First-principles data

SevenNet-l3i5 (machine-learned potential) predicts that Pd6FeMn (P4/mmm) has a formation energy of -0.11 eV/atom.
r2SCAN gives Sc2YN3 (P-3m1) (remark: doubtful: it includes the strain energy of another functional's geometry) a formation energy of -2.10 eV/atom.
PBEsol predicts that TaBa2ScO6 (P4/mmm) has a formation energy of -3.27 eV/atom.
PBE predicts that cubic perovskite SnRbI3 has a formation energy of -1.01 eV/atom.
TPSS predicts that PbLi8O6 (R-3) (remark: doubtful: it includes the strain energy of another functional's geometry) has a formation energy of -1.75 eV/atom.
PW91 predicts that Al2CdSe2Te2 (C2) (remark: doubtful: it includes the strain energy of another functional's geometry) has a formation energy of -0.65 eV/atom.
As measured, TaKO3 (perovskite, Pm-3m) has a formation enthalpy of -1408 kJ/mol (powder, calorimetry). PBEsol gives TaKO3 (Cmcm) a formation energy of -2.47 eV/atom.
PBEsol predicts that Li3Ag2F5 (Immm) has a formation energy of -2.09 eV/atom.
PBE gives VNb3Ti2N6 (Cm) a formation energy of -1.22 eV/atom.
LDA gives Sc4Y3N7 (R-3m) (R-3m ordered phase, 14% dissimilar pairs) (remark: doubtful: it includes the strain energy of another functional's geometry) a formation energy of -2.40 eV/atom.
MACE-MPA-0+D3(BJ) (machine-learned potential) gives Ti3CaBa2O9 (Amm2) a formation energy of -3.31 eV/atom.
TPSS gives Hf4Ti2C3N3 (Pm) (remark: doubtful: it includes the strain energy of another functional's geometry) a formation energy of -1.47 eV/atom.
r2SCAN gives B2AsSb (R3m) a formation energy of 0.18 eV/atom.
PBE predicts that GeBiSbTe4 (I-4m2) has a formation energy of -0.03 eV/atom.
PBE+D3(BJ) predicts that CdSnO2 (P4mm) has a formation energy of -1.01 eV/atom.
r2SCAN predicts that a sheet of ZrCl2 has a formation energy of -1.90 eV/atom.
PBE predicts that AlGa2ScO6 (R3) (R3 ordered phase, 54% dissimilar pairs) has a formation energy of -2.47 eV/atom.
PBEsol gives Ni2Pt3PdFe2 (Pmmm) a formation energy of -0.15 eV/atom.
MACE-MPA-0+D3(BJ) (machine-learned potential) gives ZnMg3Si4N8 (P1) a formation energy of -1.26 eV/atom.
PBE predicts that a two-dimensional structure of GaGe2SbS5 has a formation energy of -0.29 eV/atom.
RPBE gives ScInZn2O5 (P63/mmc) (remark: doubtful: it includes the strain energy of another functional's geometry) a formation energy of -1.89 eV/atom.
PBE+D3(BJ) gives Ta2LiO5 (Pmmn) a formation energy of -2.59 eV/atom.
PBEsol predicts that CuCo7Nb4 (P2/m) has a formation energy of -0.16 eV/atom.
revPBE predicts that Ga5InN6 (Cm) (remark: doubtful: it includes the strain energy of another functional's geometry) has a formation energy of -0.20 eV/atom.